{"compound": "Heusler TiCo2Mn", "method": "GGA-PBE", "Debye temperature derived from elastic moduli [K]": 473.7}
{"compound": "Pb3In2O5F2", "space_group": "No. 139", "method": "GGA-PBEsol", "ΔEf [eV/atom]": -1.52}
{"compound": "naquite (iron monosilicide)", "system": "at 16 GPa", "method": "LDA", "remark": "doubtful: the gap is so narrow that the bands may be crossed or inverted", "theoretical smallest direct gap [eV]": 0.135, "experiment": "FeSi (cubic FeSi (B20), P213) at ambient pressure: smallest direct gap 0.07 eV (single crystal, 7 K, spectroscopic ellipsometry)"}
{"compound": "ordered Ga0.5Al0.5N", "space_group": "No. 31", "system": "biaxially strained by +1.6% in the (001) plane", "method": "LDA", "harmonic mean of the directional hole effective masses [mₑ]": 0.546}
{"compound": "TaTiSi2", "space_group": "Cmmm", "system": "+1.6% biaxial strain in the (010) plane", "method": "PET-OMAD-S (machine-learned potential)", "frequency of the lowest Γ-point optical mode (negative values denote imaginary frequencies) [1/cm]": -48.78}
{"compound": "BaFe2S4", "space_group": "No. 87", "system": "-1.5% uniaxial deformation along [001], cell otherwise fixed", "method": "MACE-MPA-0 (machine-learned potential)", "strain-induced change in total energy [meV atom⁻¹]": 1.667, "uniaxial stress (+ tensile, − compressive) [GPa]": -1.789}
{"compound": "Pb3Hf2TiO9", "space_group": "No. 123", "system": "at 12 GPa", "method": "MS2", "V/N [Å³/atom]": 12.5}
{"compound": "Sb4GaN5", "space_group": "No. 160", "method": "PET-MAD-S 1.6 (machine-learned potential)", "remark": "doubtful: it relaxed to a cell whose proportions differ from the given one's by over 8%", "V/N [Å³/atom]": 20.2}